According to HSE06, ordered KFeAl₀.₅Ga₀.₅H₆ in C2 ((001) in-plane biaxial strain of +3%) has a calculated smallest direct gap of 3.509 eV.
At the PBEsol level, CoPt in P3̄m1 (remark: doubtful) shows a magnetocrystalline anisotropy energy (positive for an easy axis) of 0.075 meV atom⁻¹ and a magnetocrystalline anisotropy constant K (K > 0 for an easy axis) of 0.916 MJ/m³. Experimentally, CoPt (phase not stated) has a magnetic anisotropy constant of 4.9 MJ/m³ (K1).
According to r2SCAN, UCoAs₂ in P4/nmm has a magnetic moment of 0.6 μB per atom. In the lab, it shows a saturation moment per atom of 0.45 μB.
According to MACE-MPA-0 (machine-learned potential), BaTlO₃ in Pm3̄m has a Voigt–Reuss–Hill shear modulus of 33.53 GPa, a Young's modulus (Voigt–Reuss–Hill average) of 87.72 GPa, a single-crystal elastic constant C11 of 131.9 GPa, a single-crystal elastic constant C12 of 48.22 GPa, a single-crystal elastic constant C44 of 28.89 GPa and a polycrystalline Poisson's ratio ν (Hill average) of 0.308.
At the SevenNet-l3i5 (machine-learned potential) level, LiCu₂F₄ in Fd3̄m shows a formation energy per atom of -1.8 eV atom⁻¹.
According to r2SCAN, CoAl₂Ge₂ in C2/m has a ρ of 5.552 g/cc, a nearest-neighbor distance averaged over all atoms of 2.412 Å, a cell length a of 8.666 Å, a unit-cell edge length b of 3.732 Å, a lattice constant c of 9.560 Å and a conventional unit cell angle β of 92.54 degrees.
At the r2SCAN level, HfMoSi2C4 in P3m1 (on the lattice of TiMoSi2C4) shows a near-Fermi-level density of states (DOS, window half-width ≈ 0.2 eV) of 0.244 states/eV per atom.
According to r2SCAN+rVV10, MoSn₃S₂Se₆ in P3m1 has a ρ of 5.677 g/cc, a nearest-neighbor distance averaged over all atoms of 2.627 Å, a cell length a of 3.695 Å, a lattice constant c of 24.49 Å and a Mo-site bond length averaged over the 6 nearest neighbours of 2.556 Å.
According to PBEsol, CaMg₂S₃ in Immm has a calculated E_gap of 2.9 eV.
At the SevenNet-0 (machine-learned potential) level, Sr2Ca2Sb2Se in I4/mmm shows a single-crystal elastic constant C44 of 1.92 GPa and a polycrystalline Poisson's ratio ν (Hill average) of 0.365.
At the PBEsol level, B2 CoFe (+1.6% [001] uniaxial strain) shows a volume per atom of 11 Å3/atom. Experiment gives unstrained CoFe (Pm-3m) a volume of 11.66 Å³/atom (diffraction).
At the PET-OMat-S (machine-learned potential) level, NbSi in Cmmm shows a formation energy per atom of -0.3 eV atom⁻¹.
According to MACE-MPA-0 (machine-learned potential), Ru₂PtNiAl₄ in P4mm has a single-crystal elastic constant C44 of 99.32 GPa, a polycrystalline Poisson's ratio ν (Hill average) of 0.296, a vL (polycrystal) of 5.956 km s⁻¹, a transverse acoustic velocity vT in polycrystalline form of 3.206 km s⁻¹ and a Debye temperature derived from elastic moduli of 448.2 K.
At the HSE06 level, ordered HgTe₀.₅S₀.₂₅Se₀.₂₅ in Cm (remark: doubtful: it includes the strain energy of another functional's geometry) shows a formation energy per atom of -0.2 eV atom⁻¹.
According to TM, L10 FePt ([110], [001] shear strain component = +1.5%) has a near-Fermi-level density of states (DOS, window half-width ≈ 0.2 eV) of 0.611 states/eV per atom, a Fermi velocity averaged over the Fermi surface of 5.326 10⁵ m/s, a spin polarization around the Fermi energy of -39.03 %, a highest spin magnetic moment among all atomic sites of 2.936 μ_B, an E_strained − E_unstrained of 1.225 meV atom⁻¹ and a shearing stress (τ) of 1.919 GPa. Experiment gives FePt (P4/mmm) an ordered moment of 2.8 μB (for Fe, by neutron diffraction, on a bulk sample).
At the vdW-DF2 level, Nb7Ru in Im-3m (+4.5% uniaxial strain along [001], other dimensions held) shows a near-Fermi-level density of states (DOS, window half-width ≈ 0.2 eV) of 1.093 states/eV per atom.
According to rVV10, C₆H₉N₃S₂ in P2₁ has a cell length a of 6.063 Å, a unit-cell edge length b of 7.411 Å, a lattice constant c of 10.29 Å, a ρ of 1.346 g/cc, a nearest-neighbor distance averaged over all atoms of 1.186 Å and a conventional unit cell angle β of 91.85 degrees.
At the PBEsol level, Nb₂Ni in P4/nmm shows a formation energy per atom of -0.1 eV atom⁻¹.
According to rev-vdW-DF2, TiSn₂PtS₈ in Cm has a formation energy per atom of -0.7 eV atom⁻¹.
At the PBEsol level, MnF₃ in Pm3̄m (spin-paired calculation) shows a near-Fermi-level density of states (DOS, window half-width ≈ 0.4 eV) of 1.357 states/eV per atom and a ΔE vs. FM start of 1788 meV per Mn atom.
According to PBEsol, L10 NiFe in P4/mmm has a cell length a of 2.467 Å, a lattice constant c of 3.534 Å, a ρ of 8.844 g/cc, a nearest-neighbor distance averaged over all atoms of 2.467 Å, a distance from nickel to the closest atom in its first coordination shell of 2.467 Å and a maximum distance from Ni to its first-shell neighbors of 2.483 Å. In experiments on NiFe (P4/mmm), a = 2.533, c = 3.582 Å (diffraction). In experiments on NiFe (tetrataenite, P4/mmm), the density is 8.275 g/cm³ (calculated from cell).
According to rSCAN, Rb₂SBr₄ in I4/mmm ([100], [001] shear strain component = +1.5%) (remark: doubtful) has a mh* (harmonic average over directions) of 7.358 mₑ.
At the r2SCAN level, Al4PAs3 in Amm2 shows a vL (polycrystal) of 6.477 km s⁻¹, a transverse acoustic velocity vT in polycrystalline form of 3.716 km s⁻¹ and a Debye temperature derived from elastic moduli of 437.0 K.
At the PET-OMat-S (machine-learned potential) level, Fe4Co4SiGe3 in Cm shows a transverse acoustic velocity vT in polycrystalline form of 2.598 km s⁻¹ and a Debye temperature derived from elastic moduli of 382.9 K.